First-principles data

Formula; Symmetry; Case; expt.; Method; Remark; Result
SrMn2H6; P6/mmm; -; -; hybrid DFT (HSE06); without LO-TO splitting; highest Γ-point phonon frequency 1342 cm-1
In5P2Bi3; I-4m2; -; -; AM05; -; density of electronic states g(E) within roughly 0.2 eV on either side of the Fermi level 0.068 states/eV per atom
SrCaS2; R-3m; -; -; DFT (r2SCAN); -; calculated VBM–CBM gap 2.83 eV
Na2YBiO4; P2/m; -; -; r2SCANh; -; calculated VBM–CBM gap 3.18 eV
Cs3NbSe3Te; R3m; -; -; vdW-DF3-opt2; -; calculated VBM–CBM gap 1.84 eV
LaPdGa2Si; Imm2; -; -; HSEsol; -; calculated VBM–CBM gap 0.00 eV
cubic CaF2; -; -; highest zone-centre phonon 320 cm⁻¹ (fluorite, Raman spectroscopy); DFT (PBEsol); without LO-TO splitting; highest Γ-point phonon frequency 319 cm-1
SrLuSb; I4/mmm; -; -; revTPSS; doubtful: it includes the strain energy of another functional's geometry; formation energy from the elements -0.95 eV/atom
Al3As2Sb; Pmn21; -; -; PET-MAD-S 1.6 (machine-learned potential); -; "isotropic shear modulus μ (Hill approximation) 35.49 GPa; polycrystalline Young's modulus (Hill) 89.17 GPa; polycrystalline Poisson's ratio ν (Hill average) 0.256; estimated Vickers hardness (empirical correlation) 5.359 GPa; longitudinal wave velocity of the polycrystalline aggregate 5.267 km s⁻¹; transverse sound velocity vt of the polycrystalline aggregate 3.015 km s⁻¹"
YHBrI; P63mc; -2% [0001] uniaxial strain; -; HSE06+D3; -; "lattice constant a 3.902 angstrom; length of lattice vector c 14.79 angstrom; calculated density 5.054 g/cm3; average nearest-neighbour interatomic distance 2.624 angstrom; shortest Y–neighbor distance in the first coordination shell 2.253 angstrom; largest Y–ligand distance in the first coordination shell 2.253 angstrom"
Re2CoAl3; P4/mmm; -; -; DFT (r2SCAN); -; lowest zone-center optical phonon frequency (negative if imaginary) 116.5 cm-1
InAl3AsSb3; Cm; -; -; PET-OMat-S (machine-learned potential); -; Debye temperature ΘD from the average sound velocity 259.4 K
AuPd2; I4/mmm; -; -; PBEsol+DMFT; -; "largest persistent d-electron local moment in the paramagnet 0.092 μ_B; largest unscreened (instantaneous) d-shell local moment 0.682 μ_B; QP mass enhancement 1.170"
Ga2AlB2As5; R3m; -; -; r2SCAN+rVV10+SOC; -; hole effective mass (harmonic mean over directions) 0.181 m₀
ZnTl2Se4; P-42m; -; -; DFT (PBEsol); -; "isotropic shear modulus μ (Hill approximation) 16.32 GPa; polycrystalline Young's modulus (Hill) 42.12 GPa; C11 46.36 GPa; C12 25.46 GPa; C13 28.04 GPa; C33 46.47 GPa"
YScCu2O2Se2; P4mm; -; -; DFT (r2SCAN); -; "lowest zone-center optical phonon frequency (negative if imaginary) 45.34 cm-1; average high-frequency dielectric constant 7.833; directionally averaged long-wavelength refractive index 2.799"